First-principles data

Task: estimate the EAM (force field) result for WCuAl₄ (110) (Cmme) (9.0 Å thin film).
Answer: γ_surf 1.29 J m-2

Task: estimate the rev-vdW-DF2 result for Sn₃Ge₅S₄Se₄ (Pm) (remark: doubtful: differences from other cells or methods may come from unequal k-meshes, smearings or other settings).
Answer: electron effective mass 0.33 m0

Task: estimate the DFT (PBE) result for a (10-10) film of CdTe (about 12 Å thick).
Answer: calculated smallest valence-to-conduction band gap at the same k-point 1.410 eV

Q: What does DFT (PBE) give for S substituting for P in Mo4BCP2 (P-3m1) (1 in 8)?
A: The mean density of states in a window of roughly ±0.4 eV centred on EF is 0.650 states/eV per atom.

Task: estimate the PET-OMat-S (machine-learned potential) result for Ti₂VN₃ (I4/mmm).
Answer: stiffness matrix element C44 118.4 GPa, polycrystalline Poisson's ratio ν (Hill average) 0.255, longitudinal wave speed cL in a polycrystal 9.107 km/s, polycrystalline shear wave velocity 5.221 km/s and Debye temperature (elastic) 819.4 K

Q: What does PBE0@PBE give for rock-salt calcia (Fm-3m)?
A: The calculated smallest valence-to-conduction band gap at the same k-point is 6.801 eV.
In experiments on it, the smallest direct gap is 6.88 eV (NaCl type, single crystal, 2 K, direct gap at X point).

Task: estimate the DFT (PBE) result for a two-dimensional structure of rhombohedral chromium(III) bromide (1 layer thick).
Answer: largest single-site spin moment (m_max) 2.759 μB

Q: What does vdW-DF-C09 give for LaAg₂ (Fd-3m)?
A: The formation energy per atom is -0.18 eV per atom.

Task: estimate the hybrid DFT (HSE06) result for the (10-10) surface of PbSn2SSe2 (P-3m1) (3.6 Å film).
Answer: calculated smallest valence-to-conduction band gap at the same k-point 0.727 eV

Task: estimate the DFT (PBEsol) result for TaNbW₃ (I4mm) (remark: doubtful: it includes the strain energy of another functional's geometry).
Answer: formation energy per atom -0.06 eV per atom

Q: What does DFT (LDA) give for ScInGe2O7 (C2)?
A: The calculated energy band gap is 2.62 eV.

Task: estimate the DFT (PBE) result for PbMgSeTe (11-20) (R3m) (4.3 Å thin film).
Answer: calculated smallest valence-to-conduction band gap at the same k-point 2.173 eV

Q: What does DFT (PBEsol) give for ordered Sc₀.₂₅Al₀.₇₅N (Cm)?
A: The mean atomic volume is 11.3 Å^3/atom.

Task: estimate the DFT (PBE) result for V(O)⁰ (3-fold site) in LaYO₃ (lanthanum yttrium oxide) (P3m1) (pure-element reservoirs, 30-atom supercell) (remark: doubtful: it includes the strain energy of another functional's geometry).
Answer: E_form 6.48 eV

Task: estimate the DFT (r2SCAN) result for marcasite iron ditelluride.
Answer: calculated energy band gap 0.43 eV
In the lab, it shows a band gap of 0.35 eV (electrical transport).

Q: What does PET-OMat-S+D3(BJ) (machine-learned potential) give for a two-dimensional structure of Hf₃SSe₅ (Cm) (1 layer thick)?
A: The cleavage energy Ecl is 0.41 J m-2.